First-principles data

Task: estimate the revM06 result for rhombohedral ordered Zn0.25Hg0.75Te (R3m) (on the lattice of CdHg3Te4).
Answer: calculated band gap 1.38 eV

Task: estimate the DFT (r2SCAN) result for rhombohedral In3GaAlN5 (R3m).
Answer: calculated band gap 0.48 eV

Q: What does AM05 give for tetragonal Al8NP7 (P-4m2)?
A: The calculated band gap is 0.81 eV.

Q: What does HSE12s give for tetragonal Al2Si (P4/nmm)?
A: The calculated band gap is 0.00 eV.

Task: estimate the MS0 result for tetragonal HfTiN2S (I4mm) (+1% biaxial strain in the (001) plane).
Answer: calculated band gap 1.14 eV

Task: estimate the DFT (r2SCAN) result for rhombohedral Cd2HgBe2Se5 (R3m).
Answer: calculated band gap 0.91 eV

Task: estimate the DD-r2SCANH result for BeCd4Se5 (I-4).
Answer: calculated band gap 2.33 eV

Q: What does DD-RSH-CAM+SOC give for hexagonal GaBr2I (P63/mmc)?
A: The calculated band gap is 2.36 eV.

Q: What does SCAN give for trigonal LaYO3 (lanthanum yttriate) (P-3m1) (+2% uniaxial strain along [0001])?
A: The calculated band gap is 4.50 eV.

Task: estimate the DD-r2SCANH result for tetragonal Li2PbGeS4 (I-42m).
Answer: calculated band gap 3.47 eV
In the lab, it shows a band gap of 2.41 eV.

Q: What does TM give for cubic NiCuTe (F-43m) (at 10 GPa)?
A: The calculated band gap is 0.00 eV.

Task: estimate the ωB97X result for tetragonal MgCu2SiS4 (I-42m).
Answer: calculated band gap 7.78 eV
In experiments on MgCu2SiS4 (Pmn21), the band gap is 3.2 eV (powder, UV/Vis/NIR diffuse reflectance).

Q: What does hybrid DFT (HSE06) give for monoclinic Sr6S5 (C2/m)?
A: The calculated band gap is 0.73 eV.

Q: What does DFT (PBEsol) give for Hf4FeNi (P4/mmm)?
A: The calculated band gap is 0.00 eV.

Task: estimate the rVV10 result for orthorhombic silicon(IV) sulfide (+3% uniaxial strain along [100]) (remark: doubtful: it relaxed to a cell whose proportions differ from the given one's by over 8%).
Answer: calculated band gap 2.49 eV

Task: estimate the B3LYP result for monoclinic WSnS2Te2 (C2).
Answer: calculated band gap 2.15 eV

Q: What does hybrid DFT (HSE06) give for tetragonal MgTl2SiTe4 (I-42m) (-1.5% uniaxial strain along [100])?
A: The calculated band gap is 1.14 eV.

Q: What does SCAN give for rhombohedral Zn2Ga2O5 (R3m) (on the lattice of Cd2Ga2O5)?
A: The calculated band gap is 0.97 eV.

Q: What does hybrid DFT (HSE06) give for MgAg2Al2 (C2/m)?
A: The calculated band gap is 0.00 eV.

Task: estimate the DFT (r2SCAN) result for In4S2Te3Se (P1).
Answer: calculated band gap 1.41 eV

Q: What does r2SCAN+rVV10 give for tetragonal AgAl3As2Te2 (P-4m2)?
A: The calculated band gap is 1.13 eV.

Q: What does DFT (r2SCAN) give for rhombohedral Ga5P2As2Sb (R3m) (on the lattice of In5P2As2Sb)?
A: The calculated band gap is 0.00 eV.

Task: estimate the DFT (PBEsol) result for tetragonal Zr2MnFeRu4 (I4/mmm).
Answer: calculated band gap 0.00 eV

Task: estimate the hybrid DFT (HSE06) result for ZrTiZn2Si4 (P4mm).
Answer: calculated band gap 0.00 eV

Q: What does evGW0@r2SCAN give for tetragonal In2GaAlS4 (I-4)?
A: The calculated band gap is 2.56 eV.

Task: estimate the r2SCAN-L result for trigonal HfTa3CN3 (P3m1).
Answer: calculated band gap 0.00 eV

Task: estimate the HISS result for orthorhombic LaPd4Zn (Cmmm) (-3% biaxial strain in the (100) plane).
Answer: calculated band gap 0.00 eV

Task: estimate the hybrid DFT (HSE06) result for Al2CTe (I-42d).
Answer: calculated band gap 1.41 eV

Task: estimate the hybrid DFT (HSE06) result for tetragonal NbSiP (P4/nmm) (+1.5% shear strain between [001] and [110]).
Answer: calculated band gap 0.00 eV

Task: estimate the hybrid DFT (HSE06) result for c-boron nitride (+1.5% shear strain between [110] and [001]).
Answer: calculated band gap 5.88 eV
In experiments on unstrained BN (cubic, F-43m), the band gap is 6.4 eV.

Q: What does DFT (PBEsol) give for trigonal TiPt2Se4Te2 (P-3m1)?
A: The calculated band gap is 0.00 eV.

Task: estimate the LAK result for tetragonal BaGaAlS4 (P4/nbm).
Answer: calculated band gap 3.56 eV